{"formula": "Ba3CaRu2O9", "sg": "P-3m1, no. 164", "xc": "DFT (r2SCAN)", "Ru quadrupolar coupling magnitude [MHz]": 9.09, "position of the highest-frequency peak in the ruthenium NQR spectrum [MHz]": 2.73}
{"formula": "ordered IrIn0.5Al0.5", "sg": "P4/mmm, no. 123", "xc": "DFT (r2SCAN)", "zz component of the In electric-field-gradient tensor in its principal axis system [×10²¹ V/m²]": -4.38, "quadrupole asymmetry parameter for indium": 0.00, "In quadrupolar coupling magnitude [MHz]": 81.7, "position of the highest-frequency peak in the indium NQR spectrum [MHz]": 13.6, "zz component of the Al electric-field-gradient tensor in its principal axis system [×10²¹ V/m²]": -0.32, "quadrupole asymmetry parameter for aluminum": 0.00}
{"formula": "MgAl6O10", "sg": "Cm, no. 8", "xc": "DFT (r2SCAN)", "hole mass along the a-axis [m_e]": 1.6, "hole effective mass along [010] [m_e]": 8.7}
{"formula": "Ta3Sb", "sg": "P4/mmm, no. 123", "xc": "DFT (r2SCAN)", "real part of the dielectric function at 633 nm": 2.8, "imaginary part of the dielectric function at 633 nm": 25}
{"formula": "Mg6ZnFeO8", "sg": "Cmmm", "xc": "r2SCAN+U", "average electron effective mass [m_e]": 0.35}
{"formula": "Sr5Sn3F", "sg": "I4/mcm, no. 140", "xc": "DFT (r2SCAN)", "remark": "metallic, and in good metals electrons carry most of the heat", "Pugh ratio (K/G)": 1.44, "compressional wave velocity [km s⁻¹]": 3.81, "S-wave velocity V_S [km s⁻¹]": 2.28, "mean sound velocity v_m [km s⁻¹]": 2.53, "characteristic Debye temperature Θ [K]": 235, "minimum lattice thermal conductivity κ_min [W/(m K)]": 0.45}
{"formula": "Rb2PdPt2S4", "sg": "Fmmm, no. 69", "xc": "r2SCAN+rVV10", "atomic volume [A^3/atom]": 24.4}
{"formula": "Sc6HfZr2", "sg": "C2/m, no. 12", "xc": "DFT (r2SCAN)", "resistivity × MFP, worst axis [×10⁻¹⁶ Ω m²]": 24.6, "charge-current spin polarization P_j [%]": 0.0}
{"formula": "TaWMoMn", "sg": "F-43m, no. 216", "xc": "DFT (r2SCAN)", "Fermi-level density of states [per eV per atom]": 0.31}
{"formula": "ordered Ga0.75Al0.25N", "sg": "Pm, no. 6", "xc": "GW (G0W0 from r2SCAN)", "calculated minimum direct band gap [eV]": 4.11, "QP weight at the VBM": 0.79, "quasiparticle weight at the conduction band minimum": 0.82, "calculated band gap including spin-orbit coupling [eV]": 4.11, "calculated E_g^dir (with SOC) [eV]": 4.11, "lab value": "Ga0.75Al0.25N (alloy, P63mc): band gap 3.95 eV (film, 106 nm, 300 K, spectroscopic ellipsometry)"}
{"formula": "Ni8RuS8", "sg": "Fm-3m, no. 225", "xc": "DFT (r2SCAN)", "imaginary part of the interband dielectric function at 0.5 eV": 60, "imaginary part of the interband dielectric function at 0.75 eV": 26, "imaginary part of the interband dielectric function at 1 eV": 12, "imaginary part of the interband dielectric function at 1.25 eV": 13, "imaginary part of the interband dielectric function at 1.5 eV": 16, "imaginary part of the interband dielectric function at 2 eV": 24}
{"formula": "GaMo4Se8", "sg": "Imm2", "xc": "DFT (r2SCAN)", "hole mass along the a-axis [m_e]": 2.8, "hole effective mass along [010] [m_e]": 5.2, "hole effective mass along c [m_e]": 10}